Calculated properties

Q: What does LDA give for antiperovskite Sc3BPb?
A: The longitudinal speed of sound in a polycrystal is 5.545 km/s, the transverse speed of sound in a polycrystal is 3.487 km/s and the elastic Debye temperature is 427.6 K.

Task: estimate the PET-OMat-S (machine-learned potential) result for Fe3Sb in Pm-3m, cubic.
Answer: longitudinal speed of sound in a polycrystal 4.321 km/s, transverse speed of sound in a polycrystal 2.427 km/s and elastic Debye temperature 336.4 K

Q: What does PBEsol+D3 give for In3P2As in Imm2, orthorhombic?
A: The longitudinal speed of sound in a polycrystal is 4.513 km/s, the transverse speed of sound in a polycrystal is 2.400 km/s and the elastic Debye temperature is 268.5 K.

Task: estimate the r2SCAN result for β-HgS in F-43m, cubic (at the lattice parameters of CdS).
Answer: longitudinal speed of sound in a polycrystal 3.326 km/s, transverse speed of sound in a polycrystal 1.215 km/s and elastic Debye temperature 139.9 K
In the lab, unstrained HgS (cinnabar, P3121) shows a longitudinal speed of sound of 2.4 km/s and a transverse speed of sound of 1.27 km/s. In the lab, unstrained HgS (phase not stated) shows a Debye temperature of 152 K (calorimetric, extrapolated to 0 K).

Q: What does PBEsol give for BiCdLi in F-43m, cubic (at the lattice parameters of LiMgBi)?
A: The longitudinal speed of sound in a polycrystal is 3.037 km/s, the transverse speed of sound in a polycrystal is 1.613 km/s and the elastic Debye temperature is 181.8 K.

Q: What does PET-OMat-S (machine-learned potential) give for full-Heusler AlRu2Ta?
A: The longitudinal speed of sound in a polycrystal is 5.853 km/s, the transverse speed of sound in a polycrystal is 3.248 km/s and the elastic Debye temperature is 438.9 K.

Task: estimate the SevenNet-l3i5 (machine-learned potential) result for YTi3N in Pm-3m, cubic.
Answer: longitudinal speed of sound in a polycrystal 4.951 km/s, transverse speed of sound in a polycrystal 2.063 km/s and elastic Debye temperature 273.3 K

Task: estimate the SevenNet-l3i5 (machine-learned potential) result for half-Heusler MgPtSb in F-43m.
Answer: longitudinal speed of sound in a polycrystal 3.783 km/s, transverse speed of sound in a polycrystal 1.792 km/s and elastic Debye temperature 216.2 K

Q: What does MACE-MPA-0 (machine-learned potential) give for L12 PtPd3 in Pm-3m, cubic (at the lattice parameters of Pd3Fe)?
A: The longitudinal speed of sound in a polycrystal is 4.666 km/s, the transverse speed of sound in a polycrystal is 2.184 km/s and the elastic Debye temperature is 298.1 K.

Task: estimate the SCC-DFTB (tight binding) result for hcp Ag in P63/mmc (started as hcp).
Answer: longitudinal speed of sound in a polycrystal 3.752 km/s, transverse speed of sound in a polycrystal 1.395 km/s and elastic Debye temperature 175.8 K
In experiments on Ag (Fm-3m), the transverse speed of sound is 1660 m/s. In experiments on Ag (fcc), the longitudinal speed of sound is 3650 m/s (mode not stated in source). In experiments on Ag (phase not stated), the Debye temperature is 215 K (35 to 873 K, calorimetric, mean value fitted over temperature range).

Q: What does CHGNet 0.3.0 (machine-learned potential) give for Mg3ZnO4 in Pm-3m?
A: The longitudinal speed of sound in a polycrystal is 7.285 km/s, the transverse speed of sound in a polycrystal is 4.064 km/s and the elastic Debye temperature is 630.0 K.

Q: What does PET-OMat-S (machine-learned potential) give for NaCl-type SnS?
A: The longitudinal speed of sound in a polycrystal is 4.134 km/s, the transverse speed of sound in a polycrystal is 2.202 km/s and the elastic Debye temperature is 250.4 K.
In experiments on SnS (Pnma), the longitudinal speed of sound is 3715 m/s, or 3.715 km/s (ultrasonic pulse echo) and the transverse speed of sound is 1701 m/s (ultrasonic pulse echo). In experiments on SnS (orthorhombic layer, Pnma), the Debye temperature is 300 K (calorimetric, three-dimensional Debye fit over narrow temperature range).

Q: What does MACE-MPA-0 (machine-learned potential) give for AgNa3O in Pm-3m, cubic?
A: The longitudinal speed of sound in a polycrystal is 4.289 km/s, the transverse speed of sound in a polycrystal is 2.459 km/s and the elastic Debye temperature is 295.3 K.

Q: What does PET-OMat-S (machine-learned potential) give for BiInLi2 in Fm-3m, cubic (under 2 GPa pressure)?
A: The longitudinal speed of sound in a polycrystal is 3.264 km/s, the transverse speed of sound in a polycrystal is 1.762 km/s and the elastic Debye temperature is 211.9 K.

Q: What does GFN1-xTB (tight binding) give for fcc Ir in Fm-3m, cubic?
A: The longitudinal speed of sound in a polycrystal is 4.122 km/s, the transverse speed of sound in a polycrystal is 2.277 km/s and the elastic Debye temperature is 304.6 K.
In the lab, Ir (Fm-3m) shows a longitudinal speed of sound of 5.444 km/s (298 K, quasi-isotropic), a transverse speed of sound of 3050 m/s, or 3.05 km/s (fcc) and a Debye temperature of 425 K (fcc, 0 K).

Task: estimate the CHGNet 0.3.0 (machine-learned potential) result for 3C-RuBaO3.
Answer: longitudinal speed of sound in a polycrystal 5.975 km/s, transverse speed of sound in a polycrystal 2.805 km/s and elastic Debye temperature 395.9 K

Task: estimate the LDA+U result for cubic CdRbF3 in Pm-3m, cubic.
Answer: longitudinal speed of sound in a polycrystal 4.614 km/s, transverse speed of sound in a polycrystal 2.267 km/s and elastic Debye temperature 298.5 K
In experiments on it, the longitudinal speed of sound is 4.387 km/s (cubic perovskite, 298 K, Hill average of single-crystal elastic constants, ultrasonic pulse), the transverse speed of sound is 2.274 km/s (perovskite (cubic), 298 K, Hill average from single-crystal constants, ultrasonic pulse) and the Debye temperature is 294.5 K (perovskite (cubic), 298 K, from elastic constants, from room-temperature elastic constants, Hill average).

Task: estimate the PBEsol result for Ti in Fm-3m.
Answer: longitudinal speed of sound in a polycrystal 5.849 km/s, transverse speed of sound in a polycrystal 2.782 km/s and elastic Debye temperature 364.6 K
When Ti (P63/mmc) is measured, the longitudinal speed of sound is 6070 m/s, or 6.07 km/s (298 K). When Ti (phase not stated) is measured, the transverse speed of sound is 3125 m/s (polycrystal, 293 K, isotropic, unbounded solid) and the Debye temperature is 420 K (mostly from low-temperature calorimetry).

Q: What does PET-OMAD-S (machine-learned potential) give for NiAs2 in Pa-3 (on the lattice of PtAs2)?
A: The longitudinal speed of sound in a polycrystal is 4.260 km/s, the transverse speed of sound in a polycrystal is 2.437 km/s and the elastic Debye temperature is 308.1 K.

Task: estimate the PET-OMat-S (machine-learned potential) result for SnCoFeMn in F-43m, cubic.
Answer: longitudinal speed of sound in a polycrystal 5.323 km/s, transverse speed of sound in a polycrystal 2.797 km/s and elastic Debye temperature 393.6 K

Q: What does SevenNet-l3i5 (machine-learned potential) give for CsCl-type InPd?
A: The longitudinal speed of sound in a polycrystal is 3.507 km/s, the transverse speed of sound in a polycrystal is 0.851 km/s and the elastic Debye temperature is 110.1 K.

Task: estimate the CHGNet 0.3.0 (machine-learned potential) result for Ni in Fm-3m.
Answer: longitudinal speed of sound in a polycrystal 5.826 km/s, transverse speed of sound in a polycrystal 2.753 km/s and elastic Debye temperature 417.9 K
Experimentally, Ni (Fm-3m) has a longitudinal speed of sound of 5.6 km/s (isotropic), a transverse speed of sound of 3 km/s (polycrystal, 295 K) and a Debye temperature of 450 K (calorimetric, low-temperature limit).

Task: estimate the PBE result for rock-salt PbSe.
Answer: longitudinal speed of sound in a polycrystal 3.247 km/s, transverse speed of sound in a polycrystal 1.860 km/s and elastic Debye temperature 198.2 K
As measured, it has a longitudinal speed of sound of 3200 m/s, or 3.2 km/s (300 K, ultrasonic pulse-echo), a transverse speed of sound of 1760 m/s (NaCl type) and a Debye temperature of 138 K (cubic, single crystal).

Q: What does PET-MAD-S 1.6 (machine-learned potential) give for ZnS2 in Pa-3?
A: The longitudinal speed of sound in a polycrystal is 5.696 km/s, the transverse speed of sound in a polycrystal is 3.094 km/s and the elastic Debye temperature is 396.0 K.

Q: What does PET-OMat-S (machine-learned potential) give for Mg3ZnSe4 in P-43m (on the lattice of ZnCd3Se4)?
A: The longitudinal speed of sound in a polycrystal is 4.187 km/s, the transverse speed of sound in a polycrystal is 2.379 km/s and the elastic Debye temperature is 258.6 K.

Task: estimate the SevenNet-0+D3(BJ) (machine-learned potential) result for Mg4SnSiO8 in F-43m.
Answer: longitudinal speed of sound in a polycrystal 7.782 km/s, transverse speed of sound in a polycrystal 4.257 km/s and elastic Debye temperature 646.2 K

Q: What does EAM (force field) give for NiW3 in Pm-3m, cubic?
A: The longitudinal speed of sound in a polycrystal is 3.665 km/s, the transverse speed of sound in a polycrystal is 1.678 km/s and the elastic Debye temperature is 224.1 K.

Q: What does MACE-MPA-0 (machine-learned potential) give for Heusler TiCo2Sn in Fm-3m?
A: The longitudinal speed of sound in a polycrystal is 5.241 km/s, the transverse speed of sound in a polycrystal is 2.450 km/s and the elastic Debye temperature is 341.7 K.

Task: estimate the PBEsol result for cubic MnCsF3 (at the lattice parameters of CsCdF3) (remark: doubtful).
Answer: longitudinal speed of sound in a polycrystal 3.936 km/s

Task: estimate the MACE-MPA-0 (machine-learned potential) result for cubic perovskite KBiO3 in Pm-3m.
Answer: longitudinal speed of sound in a polycrystal 4.862 km/s, transverse speed of sound in a polycrystal 2.879 km/s and elastic Debye temperature 376.9 K

Q: What does MACE-MPA-0 (machine-learned potential) give for cubic TiBaO3 in Pm-3m, cubic?
A: The longitudinal speed of sound in a polycrystal is 7.268 km/s, the transverse speed of sound in a polycrystal is 4.212 km/s and the elastic Debye temperature is 590.3 K.
Measurements on TiBaO3 (P4mm) find a longitudinal speed of sound of 5.5 km/s and a transverse speed of sound of 3160 m/s (298 K, poled ceramic, constant D (piezoelectrically stiffened)).

Q: What does SevenNet-l3i5 (machine-learned potential) give for Co5Ti3 in Im-3m, cubic?
A: The longitudinal speed of sound in a polycrystal is 5.415 km/s, the transverse speed of sound in a polycrystal is 2.294 km/s and the elastic Debye temperature is 334.7 K.